DFT results

crystal & symmetry & experimental value & method & cell volume per atom [Å^3/atom] \\
\hline
Sr2Zr3N5 & R-3m & - & r2SCAN meta-GGA & 14 \\
Hf$_{2}$TiO$_{6}$ & #14 & - & r2SCAN meta-GGA & 11 \\
Cs2S & P63/mmc & Cs2S (Pnma): volume = 39.93 Å³/atom (diffraction) & HSE06+D3 & 42 \\
LiCuAl$_{2}$S$_{4}$ & #82 & - & r2SCAN meta-GGA & 19 \\
CsLa4Ni9ZnGe10 & Cc & - & r2SCAN meta-GGA & 19 \\
Ti2BC & Cmcm & - & DFT-LDA & 10 \\
CaAs2O6 & P63/mcm & - & r2SCAN meta-GGA & 12 \\
HfNiH$_{3}$ & #167 & - & r2SCAN meta-GGA & 8 \\
Pb$_{3}$HfO$_{8}$ & #15 & - & HSE06 hybrid DFT & 13 \\
triclinic PtPdCd₂Sm₄O₁₂ & #2 & - & r2SCAN meta-GGA & 13 \\
Ca$_{6}$Cu$_{6}$BiSbP$_{4}$ & #174 & - & r²SCANh & 20 \\
Ac5Sb4F3 & P-1 & - & r2SCAN meta-GGA & 31 \\
HfNi15Cu14H16 & P4 & - & r2SCAN meta-GGA & 8 \\
Ta2PdTe4 & P-3m1 & - & r²SCAN+rVV10 & 24 \\
KNaIn2S4 & R-3m & - & r2SCAN meta-GGA & 22 \\
plumbous oxide (PbO) & #148 & PbO (P4/nmm): volume = 19.67 Å³/atom (182 K, diffraction) & SCAN & 24 \\